Calculated properties

Pd8GeSe15O40 [P1, No. 1]
functional: HSE06+D3
calculated energy gap: 2.73 eV

ordered Sn3Ge0.875Si0.125O5 [P1, No. 1]
functional: r2SCANh
calculated energy gap: 2.39 eV

Rb3ScV2O8 [P-3m1, No. 164]
functional: DD-r2SCANH with spin-orbit coupling
calculated energy gap: 6.19 eV

RbVO3 [Pbcm]
functional: HSE06
calculated energy gap: 4.68 eV
experimental value: band gap 3.1 eV (powder, 295 K, diffuse reflectance)